Computed values

Formula & Symmetry & System & Method & Remark & Highest zone-center phonon [cm-1] & measured \\
\hline
AlCo₂Ni & P4/mmm & - & r²SCAN & without LO-TO splitting & 354 & - \\
SiO2 & P21/c & +1.5% biaxial strain in the (100) plane & PBEsol & without LO-TO splitting & 1195 & unstrained SiO2 (P42/mnm): highest zone-centre phonon = 966.2 cm⁻¹ (Raman) \\
Hf₂ZrS₃Se₃ & P3m1 & at 0.5 GPa & MACE-MPA-0+D3(BJ) (machine-learned potential) & without LO-TO splitting & 320 & - \\
RbScZnBr₆ & P312 & - & MACE-MPA-0 (machine-learned potential) & without LO-TO splitting & 251 & - \\